Calculated properties

- Cu2 O5 Y2 (C2/m, No. 12): SevenNet-0 (machine-learned potential) cell volume per atom 12 Å³ per atom; vs measured: Cu2 O5 Y2 (Pna21): volume = 13.05 Å³/atom (diffraction)
- (1 0 0)-oriented Ag1 La1 O1 surface (P4/nmm, No. 129), 6.0 Å thick film: MS0 (remark: doubtful: it includes the strain energy of another functional's geometry) surface energy per unit area 0.7 J/m^2
- (0 1 0)-oriented Ag2 In5 Sr1 surface (Immm, No. 71), 12.2 Å thick film: r²SCAN surface energy per unit area 0.7 J/m^2
- ordered LaZn0.25Cd0.5Hg0.25Si (C2, No. 5): PET-MAD-S 1.6 (machine-learned potential) Hill shear modulus 36.09 GPa, VRH Young's modulus 92.42 GPa, maximum zone-centre vibrational frequency of the computational cell 289.6 cm⁻¹, energy of mixing ΔE_mix (reference states: La2ZnCdSi2 and La2CdHgSi2, both in space group Imm2) -1.600 meV atom⁻¹, VRH Poisson's ratio 0.281, polycrystalline longitudinal sound velocity 4.242 km s⁻¹
- Sb1 Sc5 Te4 (I4/m, No. 87): HISS average DOS within approximately ±0.2 eV of the Fermi level 0.517 states/eV per atom
- (1 0 0)-oriented Be2 P2 Ra1 surface (I4/mmm, No. 139), 5.6 Å thick film: r²SCAN+D3(BJ)-ATM ionisation energy 3.9 eV
- (1 1 0)-oriented As3 Ga1 In2 surface (C2221, No. 20), 5.7 Å thick film: GGA-PBEsol ionisation energy 4.4 eV
- Ni2Ge (P63/mmc), Al substituting for Ni (14-fold site), 4.17% Al: SCAN average DOS within approximately ±0.4 eV of the Fermi level 0.518 states/eV per atom
- ordered In0.5Ga0.5P0.75As0.25 (Pm, No. 6), neutral P vacancy (VP) (site 6 of 6), 32-atom supercell, elemental reference states: r²SCAN E_f 2.6 eV
- ordered Ba0.5Sr0.25Ca0.25 (F-43m, No. 216): LDA average DOS within approximately ±0.2 eV of the Fermi level 1.614 states/eV per atom
- (1 1 0)-oriented La2 N2 Pt1 surface (I4/mmm, No. 139), 10.5 Å thick film: TASK ionisation energy 2.1 eV
- (0 1 0)-oriented Te3 Tl2 surface (C2/c, No. 15), 12.9 Å thick film: r²SCAN ionisation energy 4.8 eV
- Fe11Co5 (P4/mmm): LDA average DOS within approximately ±0.4 eV of the Fermi level 0.839 states/eV per atom, spin polarization ratio near the Fermi energy -28.20 %, maximum site-projected spin moment 2.545 μB
- GaAlCl4 (P21/c), O substituting for Cl (site 2 of 4), 1 in 16: rVV10 substitution energy 0.2 eV
- Bi1 I6 Na2 Tl1 (R3, No. 146), neutral I vacancy (VI) (site 2 of 2), 30-atom supercell, elemental reference states: r²SCAN+D3(BJ) (remark: doubtful: it includes the strain energy of another functional's geometry) E_f 2.2 eV
- As5 Sb3 Sc10 Se2 (Pm, No. 6): r²SCAN formation energy -1.5 eV per atom
- (1 0 0)-oriented Ag1 B1 S2 surface (P21, No. 4), 13.0 Å thick film: HISS computed bandgap 2.8 eV
- Mg1 Na1 Sb1 (P4/nmm, No. 129): GGA-PBEsol computed max. energy gap near EF 1.007 eV, computed energy separation between the highest filled and lowest empty states 1.007 eV
- (1 0 1)-oriented Ir1 Ta1 surface (I41/amd, No. 141), 10.6 Å thick film: r²SCAN+rVV10 average DOS within approximately ±0.2 eV of the Fermi level 0.750 states/eV per atom
- Ag1 Au4 Pt1 (Cmmm, No. 65), neutral antisite Au on the Ag sublattice (AuAg), periodic cell with 36 atoms: HSE06 average DOS within approximately ±0.4 eV of the Fermi level 0.232 states/eV per atom
- (10-10)-oriented Ni3 Sc2 Si1 surface (P63/mmc, No. 194), 4.3 Å thick film: HSE06 electron work function 3.5 eV
- Zn2Cr3GaSe8 (R-3m), neutral Cr vacancy, 28-atom cell: HSE06 (remark: not the ground state) computed energy separation between the highest filled and lowest empty states 0.000 eV, net spin magnetic moment per cell 12 μB, maximum site-projected spin moment 3.171 μB
- C1 Fe1 La1 N1 (P4/nmm, No. 129): PET-OMat-S (machine-learned potential) (remark: without LO-TO splitting) highest optical phonon frequency at Γ 807 cm⁻¹
- Ta2Nb5 (R-3m), (0001) surface, 13.3 Å film: vdW-DF3-opt2 surface energy per unit area 2.9 J/m^2